Calculated properties

When a 2D slab of BiSbTe3 (R3m, rhombohedral) (thickness 1 layer) is calculated with HSE06@PBE (remark: doubtful), the CBM depth below vacuum is 3.99 eV. When the K2SnTe3 (001) surface (Cmce, orthorhombic) (4.4 Å thick) is calculated with AM05, the CBM depth below vacuum is 3.72 eV. We ran PBE on the Ge5Si (010) surface (Imm2, orthorhombic) (H-capped slab of thickness 6.1 Å) and found that its CBM depth below vacuum is 3.51 eV. We ran r²SCAN on the ordered Sn0.5Si0.5O2 (100) surface (P-421m, tetragonal) (9.1 Å thick) and found that its CBM depth below vacuum is 5.40 eV. When a 2D slab of hexagonal GaS (3-layer stack) is calculated with optB86b-vdW, the CBM depth below vacuum is 4.09 eV. We ran RPBE on the Rh2O3 (0001) surface (R-3c, rhombohedral) (7.0 Å thick) and found that its CBM depth below vacuum is 4.44 eV. We ran HSE06 on the (110) surface of zinc-blende ZnSe (F-43m) (6.0 Å film) and found that its CBM depth below vacuum is 3.39 eV. In the lab, the (110) surface of ZnSe (F-43m) shows an electron affinity of 4.12 eV ((110) face, photoemission ionisation energy minus band gap). We ran LDA on a 2D slab of ordered W0.5Mo0.5Se2 (Cc, monoclinic) (2-layer stack) (remark: doubtful) and found that its CBM depth below vacuum is 4.13 eV. We ran PBEsol on the KLaTi2O6 (100) surface (I-42m, tetragonal) (8.2 Å thick) and found that its CBM depth below vacuum is 3.80 eV. We ran PBE on the orthorhombic LaTaO4 (010) surface (22.5 Å thick) and found that its CBM depth below vacuum is 2.78 eV. When the (100) surface of Mg5ZnO6 (C2/m) (12.7 Å film) is calculated with RPBE, the CBM depth below vacuum is 1.16 eV. We ran PBE on the YNbO4 (001) surface (P2/c, monoclinic) (5.3 Å thick) and found that its CBM depth below vacuum is 3.17 eV. We ran PBEsol on a 2D slab of PtPdSe2S2 (remark: doubtful) and found that its CBM depth below vacuum is 4.39 eV. When the ordered Hf0.5Ti0.5O2 (010) surface (Pc, monoclinic) (10.5 Å thick) is calculated with optB88-vdW, the CBM depth below vacuum is 5.06 eV. When the InAlO3 (11-20) surface (R3c, rhombohedral) (10.4 Å thick) is calculated with r²SCAN, the CBM depth below vacuum is 4.38 eV. We ran HSE06@PBE on the (0001) surface of alpha-quartz GeO2 (P3121) (9.4 Å film) and found that its CBM depth below vacuum is 4.59 eV. When a (111) film of Rb2S (about 9 Å thick) is calculated with r²SCAN, the CBM depth below vacuum is 0.82 eV. We ran HSE06@PBE on a 2D slab of Sb2S3 (Pnma, orthorhombic) (thickness 1 layer) and found that its CBM depth below vacuum is 3.95 eV. We ran AM05 on the ZrO2 (100) surface (Pca21, orthorhombic) (8.0 Å thick) and found that its CBM depth below vacuum is 3.20 eV. In experiments on ZrO2 (phase not stated), the electron affinity is 2.07 eV. When the Cu4TiS4 (001) surface (I-42m, tetragonal) (21.4 Å thick) is calculated with PBE, the CBM depth below vacuum is 4.59 eV. We ran PBEsol on the (001) surface of alpha-PbO2-type SnO2 (Pbcn) (5.3 Å film) and found that its CBM depth below vacuum is 6.38 eV. As measured, SnO2 (P42/mnm) has an electron affinity of 4.8 eV. When the Hg3Zn2CdS3Se3 (10-10) surface (P31m, trigonal) (6.2 Å thick) is calculated with r²SCAN+rVV10, the CBM depth below vacuum is 4.16 eV. We ran HSE06@PBE on a sheet of BiSbSeTe2 (R3m) (1 layer) (remark: doubtful) and found that its CBM depth below vacuum is 4.14 eV. When the LuNaSSe (110) surface (I41md, tetragonal) (11.9 Å thick) is calculated with PBE, the CBM depth below vacuum is 2.77 eV.